Calculated properties

formula & symmetry & case & method & remark & result & observed \\
\hline
Ba2SrAlO & P4/mmm & - & r²SCAN & - & lattice constant a 5.538 Å; lattice constant c 5.069 Å; density 4.328 g/cm³; mean distance to the nearest neighbour 2.872 Å; mean distance from Al to its 12 nearest neighbours 3.808 Å & - \\
Be4SO3 & Imma & - & HSE06 & - & mean distance from S to its 4 nearest neighbours 1.986 Å & - \\
LaYRuPd & F-43m & (110) surface, 4.9 Å film & PBEsol & - & density of states within about 0.2 eV of the Fermi level 0.678 states/eV per atom & - \\
Cd8S6SeTe & Pm, #6 & - & LDA & - & formation energy -0.6 eV per atom & - \\
CdSTe2Zn2 & P3m1, #156 & - & PBEsol+D3(BJ) & doubtful: it includes the strain energy of another functional's geometry & formation energy -0.3 eV per atom & - \\
In7AlSb8 & P1 & Pb substituting for In (site 7 of 7), 1 in 14 & optB86b-vdW & doubtful: it includes the strain energy of another functional's geometry & substitution energy 0.7 eV & - \\
Br4Cs3In & I4/mmm, #139 & - & HSE06 & - & elastic constant C44 3.33 GPa; Poisson's ratio (Hill average) 0.304; longitudinal speed of sound in a polycrystal 2.282 km/s; transverse speed of sound in a polycrystal 1.211 km/s; elastic Debye temperature 111.9 K & - \\
post-perovskite magnesium metagermanate & - & - & HSE06 & - & volume 9 Å³ per atom & MgGeO3 (C2/c): volume = 10.88 Å³/atom (293 K, diffraction) \\
CaO3Zn2 & P3m1, #156 & Fe substituting for Zn (site 2 of 2), 1 of 8 replaced & r²SCAN & doubtful: the moment doesn't fit the electron count, so bands are partly filled on this k-mesh & net spin moment of the cell 4.375 μB; largest spin moment on one atom 3.747 μB & - \\
BaCuSn & C2/m & (110) surface, 12.4 Å film & HSE06 & - & calculated band gap 0.0 eV & - \\
GaNi2V & Fm-3m, #225 & - & HSE06 & - & calculated band gap 0.0 eV & - \\
Cs2LiIrBr6 & P-3m1 & Se substituting for Br, 1 in 18 & r²SCAN & - & substitution energy 1.8 eV & - \\
NbPd2 & I4/mmm & (110) surface, 11.8 Å film & PBEsol & - & surface energy 1.9 J/m² & - \\
(010) GaPd2Sr2 surface & C2/c, #15 & 11.9-Å-thick slab & r²SCAN & - & density of states within about 0.2 eV of the Fermi level 0.522 states/eV per atom & - \\
La2RuSi & R3m, #160 & - & PBEsol & - & volume 28 Å³ per atom & - \\
Al3NbRh2 & - & (110)-cut slab, thickness t ≈ 8 Å (ordered-cell indices), Ag substitution at the outermost Al sites & r²SCAN & - & density of states within about 0.2 eV of the Fermi level 0.634 states/eV per atom & - \\
In2Ga3Al3N8 & Cm & - & revM11 & - & calculated widest gap near the Fermi level 8.379 eV; calculated gap between filled and empty levels 8.379 eV & - \\
HfTiSnS6 & - & neutral Ti-on-Hf antisite in a sheet, 36-atom cell & SG4 & doubtful & electron affinity 5.8 eV & - \\
(100) Au3Ti2 surface & P4/nmm, #129 & 6.7-Å-thick slab & PBEsol & - & density of states within about 0.2 eV of the Fermi level 1.070 states/eV per atom; spin polarisation near the Fermi level 28.81 %; largest spin moment on one atom 1.021 μB & - \\
(100) Ag2SnZn2 surface & P4/mbm, #127 & 11.7-Å-thick slab & vdW-DF3-opt1 & doubtful & density of states within about 0.2 eV of the Fermi level 0.246 states/eV per atom & - \\
monoclinic C5Nb6 & - & In substituting for Nb (site 1 of 2), 1 of 18 replaced & r²SCAN & - & lattice constant a 5.498 Å; lattice constant b 9.510 Å; lattice constant c 5.491 Å; mean distance from the doped site to its 5 nearest neighbours 2.384 Å; change in volume per atom 0.857 % & - \\
Mg2PtSn & P4/mmm, #123 & - & vdW-DF2 & - & elastic constant C33 51.94 GPa; elastic constant C44 0.86 GPa; Poisson's ratio (Hill average) 0.449; longitudinal speed of sound in a polycrystal 2.784 km/s; transverse speed of sound in a polycrystal 0.847 km/s; elastic Debye temperature 103.1 K & - \\
Ga4Ni3RuY2 & P-4m2, #115 & - & HSE06 & - & density of states within about 0.4 eV of the Fermi level 0.406 states/eV per atom & - \\
tetragonal strontium hafnate & I4/mcm, #140 & Co substituting for Hf, 1 of 6 replaced & r²SCAN & - & lattice constant a 5.650 Å; lattice constant c 8.168 Å; mean distance from the doped site to its 6 nearest neighbours 1.917 Å; change in volume per atom -4.031 % & - \\